InAg₃ [Pmmm]
functional: HSE
computed band gap: 0.0 eV

Ba₄N₂FBr [R3̄m]
functional: GGA-PBEsol
computed band gap: 0.9 eV

ZrSH₂ [R3m]
functional: HSE
computed band gap: 0.8 eV

Ca₂Pd₃In [R3̄m]
functional: MS-B86bl
computed band gap: 0.0 eV

Sr₂AuP [Fm3̄m]
functional: LDA
computed band gap: 0.4 eV

MgScCu₂Ga₂ [P3̄m1]
functional: WC+SOC
computed band gap: 0.0 eV

Au7Pt [Fm-3m]
functional: HSEsol
computed band gap: 0.0 eV

CoPtW₂P₄ [P3̄m1], lattice fixed to that of CoNiW₂P₄
functional: HSE
computed band gap: 0.0 eV

tetragonal barium peroxide [I4/mmm]
functional: DD-r2SCANH
computed band gap: 5.2 eV

zinc-blende boron phosphide, +1% strain applied along the [110] axis
functional: GFN1-xTB (tight binding)
computed band gap: 2.0 eV
expt.: unstrained BP (F-43m): band gap 2.0 eV (300 K)

CaHgI₂ [R3̄m], biaxially strained by +3% in the (112̄0) plane
functional: HSE
computed band gap: 4.1 eV

Ga2IBr [C2/m]
functional: HSE06+D3(BJ)
computed band gap: 1.2 eV

Pb₅S₃Se₂ [R3̄m], -4.5% strain applied along the [0001] axis
functional: r²SCAN
computed band gap: 0.2 eV

La₃Tl₃S₃TeSe₂ [Cm]
functional: r2SCAN0
computed band gap: 3.3 eV

NaBaSF [P4/nmm], +3.6% strain applied along the [001] axis
functional: HSE
computed band gap: 4.2 eV

CaMg₃Se₄ [Cm], -3.6% uniaxial deformation along [010], cell otherwise fixed
functional: HSE
computed band gap: 3.6 eV

MoAs₂ (molybdenum diarsenide) [C2/m], +1.6% biaxial strain in (001), no Poisson relaxation
functional: r²SCAN
computed band gap: 0.0 eV
expt.: unstrained MoAs2 (C2/m): band gap 0 eV (a metal, no gap)

anatase (titanium dioxide), biaxially strained by -1% in the (100) plane
functional: TASK
computed band gap: 3.0 eV
expt.: unstrained TiO2 (anatase, I41/amd): band gap 3.2 eV (bulk value)

MgHgTe₂ [I4̄2d], at 3 GPa
functional: WC
computed band gap: 0.9 eV

ZnAs (zinc monoarsenide) [Pbca], -0.8% strain applied along the [010] axis
functional: HSE12s
computed band gap: 1.0 eV
expt.: unstrained ZnAs (Pbca): band gap 0.9 eV (diffuse reflectance)

LiZrRhGe [F4̄3m]
functional: HSE
computed band gap: 2.1 eV

LaRhAsF [P4/nmm]
functional: optB88-vdW
computed band gap: 0.0 eV

WHfO4 [Imm2], on the lattice of WTiO4
functional: HSE
computed band gap: 0.0 eV

TiMoReS₆ [Cm], at 4.5 GPa
functional: BEEF-vdW
computed band gap: 0.0 eV